DFT results

formula, space group, system, theory, remark, result, measured
Ga3P2As, Immm, on the lattice of In3P2As, r2SCAN, -, average nearest-neighbour interatomic distance 2.649 Å; average Ga-site bond length (6 nearest neighbors) 2.784 Å, -
AuCu4In3Ni4, P3m1, at 3 GPa, HSE06, -, calculated energy band gap 0.00 eV, -
O2PbV, R-3m, -, PBEsol, -, net spin moment 0.44 μ_B/atom, -
Gd2CuO4, I4/mmm, -, PBEsol, -, lattice constant a 3.858 Å; unit-cell parameter c 11.78 Å; ρ_calc 8.370 g cm⁻³; average nearest-neighbour interatomic distance 2.118 Å, "a = 3.892, c = 11.878 Å (diffraction)"
Al4CoRu3, Cmmm, -, PBEsol, -, average volume per atom 12.8 Å³/atom, -
InSb, Cmcm, at 4 GPa, r2SCAN, -, distance from antimony to the furthest atom in its first coordination sphere 3.657 Å; relative volume variation -8.998 %, -
MnO6SeSr, P312, on the lattice of SrMnSO6, r2SCAN, -, net spin moment 0.33 μ_B/atom, -
Ti3Ru2Al, P4/mmm, -, PBEsol, -, E_form -0.60 eV atom⁻¹, -
F6RbRuTl, F-43m, -, SevenNet-l3i5 (machine-learned potential), -, average volume per atom 18.9 Å³/atom, -
Hg2Mg2SSe3, P3m1, -, MVS, -, electron effective mass m* 0.17 m0, -
Hf3S5Se, Cm, -, r²SCAN+D3(BJ), -, hole eff. mass (directional harmonic avg.) 0.473 m0, -
BeGa2Te4, I-4, "+2% biaxial strain in the (001) plane, other dimensions held", HSE06, doubtful, electron effective mass m* 0.44 m0, -